First-principles data

We ran r2SCAN on rhombohedral CMo$_3$ (R$\bar{3}$c, no. 167) and found that its volumetric mass density is 9.34 g/cm3, its decomposition energy (negative if stable) is 91 meV/atom, its energy of cohesion is 6.13 eV per atom and its density of states at the Fermi level is 0.65 per eV per atom. We ran r2SCAN on LiRhB (Fddd) and found that its volume is 12.0 A^3/atom. When orthorhombic OPb (Pmmn, no. 59) is calculated with optB86b-vdW, the formation energy is -1.19 eV per atom. In the lab, OPb (P4/nmm) shows a formation enthalpy of -219.4 kJ/mol (298 K, Kubaschewski thermochemical tables). We ran r²SCANh on hexagonal LiMgP (P6$_3$mc, no. 186) and found that its formation energy is -0.82 eV per atom. We ran HSE06 on hexagonal BiCaF$_6$Tl (P$\bar{6}$, no. 174) and found that its calculated direct band gap is 4.12 eV and its volumetric mass density is 7.06 g/cm3. When monoclinic KLiO$_5$Si$_2$ (P2$_1$, no. 4) is calculated with r²SCAN+rVV10, the G-modulus is 37 GPa and the tensile modulus is 88 GPa. We ran r²SCAN+rVV10 on orthorhombic CuRb$_2$S$_4$Ta (Fddd, no. 70) and found that its volumetric mass density is 4.11 g/cm3, its decomposition energy (negative if stable) is -13 meV/atom and its energy of cohesion is 4.58 eV per atom. We ran DD-r²SCANH with spin-orbit coupling on orthorhombic H$_2$SiSr$_3$ (Pnma, no. 62) and found that its calculated band gap E$_g$ is 1.13 eV.